RbLi3Ga4H4 [Pm]; DFT (PBEsol); calculated direct band gap: 0.155 eV
ZrMoWO8 [Cm], -1.5% uniaxial strain along [010]; GW (G0W0 from HSE06); calculated direct band gap: 5.054 eV
Ba2CdS3 [Pnma]; hybrid DFT (HSE06); calculated direct band gap: 3.122 eV
Si2HCl5 [P21/c], +3.6% uniaxial strain along [001]; r2SCAN+D3(BJ); calculated direct band gap: 5.309 eV
scheelite-type LiLuF4, relaxed from I41/a; DFT (PBEsol); calculated direct band gap: 7.201 eV; vs observed: band gap = 10.4 eV (scheelite, single crystal)
Ti4Ru6Bi2SbAs [Cm]; B3LYP; calculated direct band gap: 1.258 eV
rhombohedral perovskite LaAlO3; TASK; calculated direct band gap: 5.275 eV; vs observed: band gap = 5.6 eV (perovskite)
BaCaAg2As2 [P-3m1]; hybrid DFT (HSE06); calculated direct band gap: 0.530 eV
Ru2As2TeSe [P-1]; hybrid DFT (HSE06); calculated direct band gap: 1.622 eV
Cs4KCuO2Te [P4/mmm]; evGW0@r2SCAN; calculated direct band gap: 2.021 eV
Sb2Sc2Se3Te3 [R3m]; HSE06+D3; calculated direct band gap: 0.936 eV
ε-FeSi [P2_13], +3% axial strain along [110] at fixed cross-section; M06-SX; calculated direct band gap: 2.088 eV; vs observed: unstrained FeSi (P213): smallest direct gap = 0.08 eV (single crystal, 4.2 K, infrared reflectivity and THz spectroscopy)
SrN6 [P2_1/m], +1.5% axial strain along [100] at fixed cross-section; hybrid DFT (HSE06); calculated direct band gap: 5.194 eV; optical transition energy (median): 7.115 eV
NaBaCoH6 [F-43m]; DFT (r2SCAN); calculated direct band gap: 2.463 eV
InSbTe2 [C2/m]; WC+SOC; calculated direct band gap: 0.234 eV
Ba5Sb2OTe [P4/mmm]; MN12-SX; calculated direct band gap: 1.001 eV